- α-Fe: PET-OMat-S (machine-learned potential) G_Hill 81.30 GPa, Hill Young's modulus E_H 199.8 GPa, elastic tensor component C11 203.6 GPa, elastic tensor component C12 82.15 GPa, elastic tensor component C44 98.84 GPa, Poisson's ratio from the Hill-averaged bulk and shear moduli 0.229 [observed: shear modulus = 80 GPa (average value for common material), Young's modulus = 211.4 GPa (293 K, soft), C11 = 226 GPa (α, 298 K), C12 = 141 GPa (α, single crystal), C44 = 116.5 GPa (single crystal, 298 K, adiabatic), Poisson's ratio = 0.293 (bcc)]
- Ta3NbC4 (Pmmm), +1.5% uniaxial strain along [001]: DFT (PBE) calculated band gap 0.00 eV
- Co₂NiRuSi₈ (R3m), -2% uniaxial deformation along [0001]: MACE-MPA-0 (machine-learned potential) elastic strain energy 2.856 meV/atom, longitudinal stress in uniaxial tension (+) or compression (−) -3.425 GPa
- δ-NNb, fixed ZrN cell: DFT (PBEsol) Poisson's ratio from the Hill-averaged bulk and shear moduli 0.292, longitudinal sound velocity v_l (polycrystalline) 6.492 km s⁻¹, v_t (polycrystal) 3.517 km s⁻¹, θ_D from elastic constants 513.4 K [observed: unstrained NNb (Fm-3m): Poisson's ratio = 0.26 (sound velocity), Debye temperature = 363 K (calorimetric, heat capacity); unstrained NNb (hexagonal epsilon-NNb, P63/mmc): longitudinal speed of sound = 8.77 km/s (ceramic, 300 K, ultrasonic interferometry), transverse speed of sound = 4.91 km/s (ceramic, 300 K, ultrasonic interferometry)]
- ordered Nb₀.₅Ta₀.₅N (P-6m2), under biaxial strain of -0.5% in the (0001) plane: DFT (PBE) near-Fermi-level density of states (DOS, window half-width ≈ 0.4 eV) 0.184 states/eV per atom, elastic strain energy 1.273 meV/atom, mean in-plane normal stress in the tension-positive convention -3.727 GPa
- ordered Cd₀.₅Zn₀.₅W₂O₅ (Amm2): DFT (PBEsol) E_f -1.56 eV/atom
- BiNb₆Sb (Pm-3): DFT (PBE) (remark: doubtful) near-Fermi-level density of states (DOS, window half-width ≈ 0.2 eV) 0.426 states/eV per atom
- L12 Fe₃Pt (Pm-3m): DFT (PBE) near-Fermi-level density of states (DOS, window half-width ≈ 0.2 eV) 1.062 states/eV per atom, average v_F 3.227 10⁵ m/s, DOS spin polarization near E_F -59.25 %, largest on-site spin moment 2.768 μ_B [observed: ordered moment = 2.7 μB (ordered fcc, for Fe)]
- orthorhombic GeMgN₂: DFT (PBEsol) cell parameter a 5.499 angstrom, b-axis length 6.620 angstrom, unit cell dimension c 5.174 angstrom, density 4.406 g/cm3, mean nearest-neighbour distance 1.913 angstrom, shortest Mg–X distance (X any atom) 2.072 angstrom [observed: a = 5.502, b = 6.625, c = 5.184 Å (293 K, powder XRD, on the paper's own axes), density = 4.41 g/cm³ (X-ray density, X-ray powder diffraction)]
- α-GeTe (R3m), +1.6% biaxial (0001) strain at constant perpendicular cell length: DFT (PBE) (remark: without LO-TO splitting) highest phonon wavenumber at q = 0 (without LO–TO splitting) 134 cm-1 [observed: unstrained GeTe (rhombohedral, R3m): highest zone-centre phonon = 122 cm⁻¹ (A1 mode, Raman)]
- AlCNbTi (P-3m1): DFT (PBEsol) near-Fermi-level density of states (DOS, window half-width ≈ 0.2 eV) 0.305 states/eV per atom
- Ca3AsTaO7 (I4mm): r2SCAN meta-GGA (remark: doubtful) near-Fermi-level density of states (DOS, window half-width ≈ 0.4 eV) 0.052 states/eV per atom
- CdCl₄Mn, sheet, uniaxially strained in-plane by -1%, normal to a shortest lattice vector: DFT (PBE) net magnetization 0.83 Bohr magnetons per atom
- Cu6TeSe5 (P3m1), -2% biaxial strain in the (0001) plane: DFT (PBE) (remark: doubtful: the k-mesh, or the interpolation on it, may be too coarse) near-Fermi-level density of states (DOS, window half-width ≈ 0.4 eV) 0.357 states/eV per atom
- S₂Se₂VW, sheet, uniaxially strained in-plane by +4%, normal to a shortest lattice vector: r2SCAN+SOC (remark: doubtful) electron work function 5.88 eV
- Co₂CuFeNi₄ (Pmm2): MACE-MPA-0 (machine-learned potential) frequency of the lowest Γ-point optical mode (negative values denote imaginary frequencies) 142.0 cm-1
- ScInAlN3 (P3m1): LAK calculated band gap 2.31 eV
- FNiPSn (P4/mmm), at 8 GPa: LDA (VWN) near-Fermi-level density of states (DOS, window half-width ≈ 0.2 eV) 0.954 states/eV per atom, average v_F 2.511 10⁵ m/s, DOS spin polarization near E_F -73.51 %, largest on-site spin moment 0.585 μ_B
- AlBr₃, sheet: DFT (PBE) electron affinity 2.90 eV
- ordered In₀.₅Ga₀.₅Se₀.₂₅Te₀.₇₅ (Fmm2), +3% biaxial (100) strain at constant perpendicular cell length: DFT (PBE) orientationally averaged effective hole mass (harmonic average) 0.411 m_e, elastic strain energy 5.561 meV/atom, mean in-plane normal stress in the tension-positive convention 0.887 GPa
- Ni₂PdRu₂Si₁₀ (R3m): r2SCAN meta-GGA E_f -0.30 eV/atom
- Be5Pt (F-43m): DFT-LDA (remark: doubtful: the gap is so narrow that the bands may be crossed or inverted) calculated band gap 0.13 eV
- MgO₃Zn₂ (P3m1), under biaxial strain of -1.2% in the (0001) plane: PET-MAD-S 1.6 (machine-learned potential) volume per atom 11.7 Å^3/atom
- ordered In₀.₂₅Ga₀.₇₅Se₀.₇₅S₀.₂₅ (P3m1), uniaxially strained by +4.5% along [1-100], zero transverse strain: PET-MAD-S 1.6+D3(BJ) (machine-learned potential) frequency of the lowest Γ-point optical mode (negative values denote imaginary frequencies) 17.58 cm-1
- InN₄SbSr₂ (C2/m), under biaxial strain of +0.75% in the (001) plane: DFT (PBE) longest In bond length in the first coordination shell 2.418 angstrom, strain along the (001) plane normal -0.550 %
- ordered Mg₀.₅Zn₀.₅O (Pmmn): r2SCAN meta-GGA cell parameter a 2.999 angstrom, b-axis length 4.234 angstrom, unit cell dimension c 11.99 angstrom, density 5.308 g/cm3, mean nearest-neighbour distance 2.105 angstrom, min. O–1NN distance 2.092 angstrom
- AgIn2Sn2 (I4mm), -1.5% biaxial strain in the (001) plane: DFT (PBEsol) cell parameter a 3.201 angstrom, unit cell dimension c 23.15 angstrom, density 8.047 g/cm3, mean nearest-neighbour distance 3.082 angstrom, min. Sn–1NN distance 3.024 angstrom, longest Sn bond length in the first coordination shell 3.434 angstrom
- Mn₂Se₄Zn (Fd-3m), under biaxial strain of -1% in the (001) plane: DFT (PBEsol) near-Fermi-level density of states (DOS, window half-width ≈ 0.4 eV) 0.567 states/eV per atom, DOS spin polarization near E_F 14.62 %, largest on-site spin moment 3.500 μ_B, elastic strain energy 0.597 meV/atom, mean in-plane normal stress in the tension-positive convention -0.532 GPa
- ordered Ba₀.₅Ca₀.₅ZrO₃ (Imm2), +1.5% shear deformation between [001] and [010]: rigid-ion Morse (force field) elastic strain energy 0.731 meV/atom, shear stress 1.113 GPa
- PtRuSi₂Zr (I-4m2): DFT (PBEsol) near-Fermi-level density of states (DOS, window half-width ≈ 0.2 eV) 0.370 states/eV per atom
- WSSe (P-6m2), +3% biaxial strain in the (0001) plane: PBE0@PBE calculated band gap 1.42 eV [observed: WSSe (P3m1): optical gap = 1.84 eV (film, 1 layer, photoluminescence band centre)]
- FeMo₃N₄ (P2/m), +1.5% uniaxial deformation along [010]: RPBE near-Fermi-level density of states (DOS, window half-width ≈ 0.2 eV) 0.593 states/eV per atom, DOS spin polarization near E_F -0.52 %, largest on-site spin moment 2.785 μ_B